Calculations on NbCoMo4 [Cmm2] (on the lattice of NbWMo4) with DFT-PBEsol yield a net magnetic moment μ of 0.13 μ_B/atom. With PBEsol+U, we obtain for EuTi2Ir2 [I4/mmm, #139] (on the lattice of CaTi2Ir2) a net magnetic moment μ of 1.47 μ_B/atom. With r2SCAN+rVV10, we obtain for D03 Fe3Ge (+2.4% uniaxial strain along [111]) a net magnetic moment μ of 1.79 μ_B/atom. In the lab, unstrained Fe3Ge (Fm-3m) shows a saturation moment per atom of 1.323 μB (saturation magnetisation). Calculations on Cs2VMnF6 [Fm-3m, #225] (on the lattice of Rb2VMnF6) with DFT (LDA) yield a net magnetic moment μ of 0.20 μ_B/atom. With DFT-HSE06, we obtain for Ti3Cu4 [I4/mmm, #139] (-1% uniaxial strain along [001]) a net magnetic moment μ of 0.08 μ_B/atom. With mTASK, we obtain for Ce2O2S [P-3m1, #164] a net magnetic moment μ of 0.40 μ_B/atom. With DFT-PBEsol, we obtain for Ba2Co3IrCu2 [Pm, #6] a net magnetic moment μ of 0.40 μ_B/atom. Calculations on Mn2STe [Pmn21, #31] (at 1.5 GPa) with DFT-PBEsol yield a net magnetic moment μ of 2.26 μ_B/atom. Calculations on WPt2Ni [I4/mmm, #139] (on the lattice of TaPt2Ni) with DFT-PBEsol yield a net magnetic moment μ of 0.00 μ_B/atom. Calculations on Co3Cu [P4/mmm, #123] with vdW-DF yield a net magnetic moment μ of 1.20 μ_B/atom. Calculations on Ta2FeZn3 [R-3m, #166] with PBEsol+SOC (remark: not the ground state) yield a net magnetic moment μ of 0.00 μ_B/atom. With r2SCAN+D3(BJ), we obtain for TiPt2Se4Te2 [P-3m1] (-1% uniaxial strain along [11-20]) a net magnetic moment μ of 0.03 μ_B/atom.